Calculated properties

* Co-Ag compound Co3Ag [Pmmn, no. 59]: GGA-PBEsol unit-cell parameter a 4.116 Å, length of lattice vector b 5.122 Å, c-axis length 4.575 Å, volumetric mass density 9.803 g cm⁻³, mean NN distance 2.447 Å, shortest interatomic contact 2.404 Å
* HfSiC2 [R3m, no. 160], neutral Si self-interstitial (Si_i), 28-atom cell: GGA-PBEsol calculated widest band gap in the vicinity of the Fermi level 1.005 eV, calculated ε(lowest unoccupied) − ε(highest occupied) 0.000 eV
* Zr3CN2(10-10) surface [P-3m1, no. 164], 8.5 Å film: GGA-PBEsol specific surface energy 2.95 J/m²
* InAl2P3 [P3m1], Cd substituting for In, under -2.4% of biaxial strain in the (0001) plane ({111} on the underlying cubic axes), 1 in 4: GGA-PBEsol unit-cell parameter a 3.866 Å, c-axis length 9.903 Å, ⟨d⟩ from the doped site to its 4 NNs 2.483 Å, relative change in volume per atom 0.487 %
* rocksalt AlAs(001) surface, 13.1 Å film: GGA-PBEsol mean NN distance 2.577 Å, distance between the top and bottom atomic planes of the slab 10.76 Å, shortest interatomic contact 2.529 Å
* Co2NiAgAl4 [Pmmm], Au substituting for Co (site 1 of 2), 12.5% Au: GGA-PBEsol DOS within ~0.4 eV of E_F 0.476 states/eV per atom, near-E_F spin polarization -7.35 %, total spin magnetic moment of the cell 3.048 Bohr magnetons, largest local spin magnetic moment μ_spin 0.604 Bohr magnetons
* 2H-GaCuO2 [P63/mmc], (10-10) surface, 13.1 Å film: HSE06+D3(BJ) ionisation energy 5.84 eV
* Si2CGe [Pmn21, no. 31]: GFN1-xTB (tight binding) DOS within ~0.4 eV of E_F 0.107 states/eV per atom
* β-TaNO: r²SCAN calculated widest band gap in the vicinity of the Fermi level 2.346 eV, calculated ε(lowest unoccupied) − ε(highest occupied) 2.346 eV; vs observed: band gap = 2.4 eV (powder, diffuse reflectance)
* EuGe2-type CaSi2(11-20) surface [P-3m1, no. 164], 5.8 Å film: GGA-PBE mean NN distance 2.666 Å, distance between the top and bottom atomic planes of the slab 4.291 Å, shortest interatomic contact 2.357 Å
* hafnium tantalum niobium carbide (HfTaNbC3) [Imm2, no. 44]: r²SCAN enthalpy of formation -0.89 eV atom⁻¹
* orthorhombic ZnSiN2 [Pna21], (100) surface, 7.9 Å film: GGA-PBE calculated E_g^dir 2.180 eV
* CaFCl [P3m1, no. 156], two-dimensional structure, 1 layer: rVV10 effective mass of electrons 0.85 m0
* TiHfS2Se2 [Pm, no. 6]: PBE+D3(BJ) enthalpy of formation -1.38 eV atom⁻¹
* Ga5PAs4 [Cm, no. 8], neutral P on the As site (PAs) (site 2 of 4), 30-atom cell: GGA-PBEsol avg. 1NN radial relaxation around the defect (+ outward, − inward) -0.066 Å, largest host-atom relaxation distance 0.068 Å
* InGaN2 [P-4m2]: HSE calculated bandgap energy 1.27 eV; vs observed: In0.5Ga0.5N (alloy, wurtzite, P63mc): band gap = 1.75 eV (film, 295 K, optical absorption)
* cubic SrHfO3 [Pm-3m]: PBE+U polycrystalline longitudinal elastic wave velocity v_l 6.385 km s⁻¹, transverse sound velocity v_t of the polycrystalline aggregate 3.714 km s⁻¹, Debye temperature derived from elastic moduli 506.1 K; vs observed: SrHfO3 (orthorhombic perovskite, Pnma): longitudinal speed of sound = 6118 m/s, or 6.118 km/s (ceramic, 298 K, 91% dense, ultrasonic pulse-echo), transverse speed of sound = 3531 m/s (ceramic, 298 K, 91% dense, ultrasonic pulse-echo), Debye temperature = 490 K (ceramic, from elastic constants, 91% dense, ultrasonic pulse-echo)
* rhodium platinum oxide (RhPtO4) [Cmmm, no. 65]: GGA-PBEsol DOS within ~0.4 eV of E_F 0.554 states/eV per atom
* AlIn4P2As3(100) surface [C2, no. 5], 14.0 Å film: PET-OMAD-S (machine-learned potential) specific surface energy 0.85 J/m²
* AgCuIn4 [I422], (100) surface, 10.3 Å film: vdW-DF-cx (remark: doubtful: it includes the strain energy of another functional's geometry) specific surface energy 0.83 J/m²
* LiAlF4 [P-43m], (110) surface, 11.7 Å film: GGA-PBEsol mean NN distance 1.719 Å, distance between the top and bottom atomic planes of the slab 11.60 Å, shortest interatomic contact 1.661 Å
* barium titanium niobium oxide (Ba3Ti2NbO9) [P-3m1, no. 164]: GGA-PBE enthalpy of formation -3.03 eV atom⁻¹
* CoPtSi2 [Pmc21]: GGA-PBEsol enthalpy of formation -0.73 eV atom⁻¹
* AlGaScYN4 [P2/m, no. 10]: GGA-PBEsol (remark: doubtful: it includes the strain energy of another functional's geometry) enthalpy of formation -1.16 eV atom⁻¹
* zinc chloride (ZnCl2) [R-3m, no. 166]: rev-vdW-DF2 unit-cell parameter a 3.560 Å, c-axis length 17.35 Å, volumetric mass density 3.565 g cm⁻³, mean NN distance 2.472 Å, average spacing between neighboring layers 5.785 Å; vs observed: ZnCl2 (tetragonal): density = 2.91 g/cm³ (298 K)
* Pb3S2Se [P-3m1, no. 164]: PET-MAD-S 1.6 (machine-learned potential) volume 27.7 Å3/atom
* CaCl2-type TiO2, under -1.5% of biaxial strain in the (100) plane: AM05 calculated widest band gap in the vicinity of the Fermi level 1.870 eV, calculated ε(lowest unoccupied) − ε(highest occupied) 1.870 eV; vs observed: unstrained TiO2 (phase not stated): band gap = 3.0 eV (bulk)
* Al2AsSb [P3m1, no. 156], neutral As vacancy (VAs), 36-atom cell, from the pure elements: r2SCAN+rVV10 (remark: doubtful: it includes the strain energy of another functional's geometry) defect formation energy 4.13 eV
* GeSiCSn [R3m, no. 160], neutral Sn on the Si site (SnSi), 28-atom cell: GGA-PBEsol DOS within ~0.4 eV of E_F 0.077 states/eV per atom
* rutile-type CrO2(100) surface, 4.4 Å film: GGA-PBE DOS within ~0.2 eV of E_F 0.328 states/eV per atom, near-E_F spin polarization 100 %, largest local spin magnetic moment μ_spin 2.067 Bohr magnetons
* AlIn2P2Sb(010) surface [Imm2, no. 44], 8.5 Å film: GGA-PBE calculated E_g^dir 0.719 eV
* InGa6As2Sb5 [R3m], neutral Sb-on-As antisite (next to 1 Ga and 3 In), 42-atom cell, from the pure elements: PET-MAD-S 1.6 (machine-learned potential) defect formation energy 0.54 eV